Calculated properties

PET-OMat-S (machine-learned potential) predicts that ZrCoNiSi2 in I-4m2 (+2% uniaxial strain along [001]) has a lowest Γ-point phonon frequency excluding acoustic modes (imaginary reported as negative) of 159.8 1/cm. DD-r2SCANH predicts that YAgSSe in Cmm2 has a calculated band-gap energy of 2.1 eV. HSE06 gives Sc3In2Ga in P4/mmm a D(E) averaged from about 0.4 eV below to about 0.4 eV above EF of 0.604 states/eV per atom. SOGGA predicts that ordered Rb0.5K0.5Cl in Fm-3m has a hole conductivity effective mass (directional harmonic mean) of 1.337 m_0, a G_VRH of 11.11 GPa, an E_VRH of 28.29 GPa, a c11 of 47.64 GPa and a c12 of 7.40 GPa. Measurements on Rb0.5K0.5Cl (alloy, rock salt, Fm-3m) find a shear modulus of 8.34 GPa (300 K, Hill average from single-crystal constants, resonance). PBEsol gives SrCa2PbTe2Se2 in P2/m a ΔEf of -1.5 eV/atom. PBEsol+DMFT predicts that CoGaK2O4 in Pm has a highest long-lived on-site d-electron moment in the paramagnetic (PM) phase of 2.012 μB and a largest equal-time local magnetic moment of any d shell of 2.197 μB. r2SCAN gives Cu4Ge2Zn in P4/mmm a ΔEf of 0.1 eV/atom. r2SCAN gives Al5AsN4 in I-4m2 (remark: without LO-TO splitting) a highest optical phonon frequency at Γ of 759 1/cm. WC predicts that Ba2InZn in P4/mmm has a volume per atom of 34 Å3/atom. PET-MAD-S 1.6 (machine-learned potential) predicts that Mg2RaSe3 in Immm has a largest normal-mode wavenumber at the simulation cell's Brillouin-zone center of 294.6 1/cm. r2SCAN+rVV10 gives BFe in Cmcm (-1.2% biaxial strain in the (001) plane) a volume per atom of 8 Å3/atom. Experiment gives unstrained BFe (Pnma) a volume of 8.23 Å³/atom (300 K, diffraction). r2SCAN predicts that Ag2V in Cmcm (remark: not the ground state; doubtful) has a lowest Γ-point phonon frequency excluding acoustic modes (imaginary reported as negative) of 74.37 1/cm.